Within r²SCAN+U, W₄B₆O₁₅ in R3 is found to have a bulk modulus of 60 GPa. Within DFT (r2SCAN), NbNiC in Pmma is found to have a bulk modulus of 249 GPa. SrLa₄Ni₂N₅ in I4/mmm was studied in DFT (r2SCAN), where its bulk modulus equals 110 GPa. NaFe₃Pt₂O₉ in P6₃/mcm was studied in r²SCAN+U, where its bulk modulus equals 190 GPa. Within DFT (r2SCAN), Ti₆Fe₄GeC₆As in Pmm2 is found to have a bulk modulus of 194 GPa. TaReOs in I4mm was studied in DFT (r2SCAN), where its bulk modulus equals 316 GPa. Within DFT (r2SCAN), BaMoO₃ in Pn-3 is found to have a bulk modulus of 143 GPa. MoReOs8 in Amm2 was studied in DFT (r2SCAN), where its bulk modulus equals 407 GPa. Within DFT (r2SCAN), W₂ReOs₂C in P-6m2 is found to have a bulk modulus of 383 GPa. Dy₃Mn₂Si₃ in Cmcm was studied in DFT (r2SCAN), where its bulk modulus equals 88 GPa. P2O5 in P21/m was studied in r²SCAN+rVV10, where its bulk modulus equals 37 GPa. In experiments on P2O5 (amorphous), the bulk modulus is 25.3 GPa. HfSnSe3 in Pnma was studied in DFT (r2SCAN), where its bulk modulus equals 20 GPa. Within r²SCAN+rVV10, Ca₂Bi₂(PO₄)₃Cl in P1 is found to have a bulk modulus of 65 GPa. Within DFT (r2SCAN), MgMo2B2 in Cmmm is found to have a bulk modulus of 178 GPa. VO₂(M1) in P2₁/c was studied in r²SCAN+U, where its bulk modulus equals 197 GPa. In the lab, it shows a bulk modulus of 194 GPa (monoclinic M1, single crystal, 300 K, single-crystal XRD equation of state). ZrRe₆B₃ in P6₃mc was studied in DFT (r2SCAN), where its bulk modulus equals 331 GPa. Cd₂Sn₇ in P-43m was studied in r²SCAN+rVV10, where its bulk modulus equals 43 GPa. Within DFT (r2SCAN), BaCoN in Pnma is found to have a bulk modulus of 54 GPa. Within DFT (r2SCAN), Ca₃MnN₃ in P6₃/m is found to have a bulk modulus of 88 GPa. Within DFT (r2SCAN), Li₂Y₂Ge₂Mo₉O₂₄ in R3m is found to have a bulk modulus of 69 GPa. Within r²SCAN+U, Sr₃Cr₂O₇ in I4/mmm is found to have a bulk modulus of 151 GPa. HfZrPt6 in R-3m was studied in DFT (r2SCAN), where its bulk modulus equals 246 GPa. Within DFT (r2SCAN), Cm₂CoB₃ in P6/mmm is found to have a bulk modulus of 126 GPa. Fe₇CoRh₆ in P4/mmm was studied in DFT (r2SCAN), where its bulk modulus equals 211 GPa. Within DFT (r2SCAN), Mn₂W₂O₉ in C2/c is found to have a bulk modulus of 159 GPa. Within DFT (r2SCAN), Tc4CN in P-6m2 is found to have a bulk modulus of 366 GPa. Within r²SCAN+rVV10, Ba₃Bi₂ in R-3c is found to have a bulk modulus of 22 GPa. LiCu3Mn5O12 in I212121 was studied in r²SCAN+U, where its bulk modulus equals 158 GPa. filled skutterudite Fe₄TlSb₁₂ was studied in DFT (r2SCAN), where its bulk modulus equals 71 GPa. Li₂NiMn(PO₄)₂ in P2₁/m was studied in r²SCAN+U, where its bulk modulus equals 100 GPa. MgBe₆C₂N₂ in P-4m2 was studied in DFT (r2SCAN), where its bulk modulus equals 184 GPa. V₃O₇ in C2/c was studied in r²SCAN+U, where its bulk modulus equals 83 GPa.